Calculated properties

trigonal Ga2AlN2As in P3m1, #156 by r2SCAN meta-GGA => V/N 14.3 Å³/atom
InAu2Al in P4/mmm by rMS-RPBEl => V/N 18.2 Å³/atom
triclinic Zr3Se3S2Te in P1, #1 by r2SCAN+rVV10 => V/N 26.0 Å³/atom
tetragonal AuIn3As2Te2 in P-4m2, #115, at p = 2 GPa by r2SCAN+D4+SOC => V/N 29.5 Å³/atom
orthorhombic LaCN2F in Cmcm, #63 by r2SCAN meta-GGA => V/N 13.3 Å³/atom
MgHgS2 in R-3m by HSE06 hybrid DFT => V/N 24.4 Å³/atom
orthorhombic ordered Cd0.4Zn0.6Se0.8Te0.2 in Imm2, #44 by vdW-DF-C09 => V/N 26.3 Å³/atom
trigonal Ge5C in P3m1, #156 by vdW-DF => V/N 21.7 Å³/atom
hexagonal Ti3Ir2NiAl3 in P-62m, #189 by r2SCAN+rVV10 => V/N 14.6 Å³/atom
CdIn2SiO6 in R3 by GGA-PBEsol => V/N 11.4 Å³/atom
rhombohedral Bi3SbSe3Te3 in R3m, #160 by PET-MAD-S 1.6+D3(BJ) (machine-learned potential) => V/N 31.1 Å³/atom
spinel Mg2GeO4 by rSCAN => V/N 10.0 Å³/atom; vs lab value: volume = 10.01 Å³/atom (diffraction)
triclinic ordered Sn0.25Ge0.75S2 in P1, #1 by PET-MAD-S 1.6 (machine-learned potential) => V/N 26.3 Å³/atom
K2RbOBr in P4/mmm by GAM => V/N 31.6 Å³/atom
tetragonal WPtNi in P4/nmm, #129 by HSE06 hybrid DFT => V/N 14.2 Å³/atom
Ga3BAsSb2P in Pm by GGA-PBEsol => V/N 21.9 Å³/atom